In(O₂)F₄ (C2/m) by HSE06 → computed smallest direct gap 2.50 eV
U₂HfS₆ (C2/m) by HSE06 → computed smallest direct gap 2.05 eV
Rb₂CeCoO₄ (I4̄) by HSE06 → computed smallest direct gap 2.81 eV
half-Heusler LuPtSb (F-43m) by r2SCAN → computed smallest direct gap 0.13 eV, computed band gap including spin-orbit coupling 0.00 eV
C₁₀H₁₄Cl₂N₄O₇P₂ (C2/c) by r2SCAN+rVV10 → computed smallest direct gap 2.81 eV
Cu₂CoCl₄ (I4̄2m) by HSE06 → computed smallest direct gap 3.08 eV
TlAlMo₂O₈ (P3̄m1) by HSE06 → computed smallest direct gap 5.32 eV, computed band gap including spin-orbit coupling 5.19 eV, computed minimum direct band gap with spin-orbit coupling 5.25 eV
SrEuTcH₆ (F4̄3m) by r2SCAN → computed smallest direct gap 0.19 eV
YAlGeO5 (Pbam) by HSE06 → computed smallest direct gap 5.95 eV, computed band gap including spin-orbit coupling 5.95 eV
AgI-IV by HSE06 → computed smallest direct gap 2.38 eV, computed band gap including spin-orbit coupling 2.06 eV, computed minimum direct band gap with spin-orbit coupling 2.06 eV [experiment: AgI (P63mc): band gap 2.8 eV; AgI (wurtzite, P63mc): band gap 2.8 eV (300 K)]
Cs₂YbIBrCl₂ (I4mm) by r2SCAN+rVV10 → computed smallest direct gap 1.05 eV, computed band gap including spin-orbit coupling 0.52 eV
Ca2AlVO6 (C2/m) by HSE06 → computed smallest direct gap 2.80 eV, computed band gap including spin-orbit coupling 2.80 eV
BaSnO3 (R-3) by HSE06 → computed smallest direct gap 4.81 eV, computed band gap including spin-orbit coupling 4.41 eV, computed minimum direct band gap with spin-orbit coupling 4.80 eV [experiment: BaSnO3 (cubic perovskite, Pm-3m): smallest direct gap 3.57 eV (single crystal, 300 K, STEM-EELS), band gap 2.95 eV (single crystal, optical transmission)]
Ag₂PdF₄ (I4/mmm) by r2SCAN → computed smallest direct gap 2.09 eV
SmPS4 (I41/acd) by r2SCAN (remark: 4f levels left out) → computed smallest direct gap 2.64 eV
TcOCl₂ (C2/m) by HSE06 → computed smallest direct gap 1.29 eV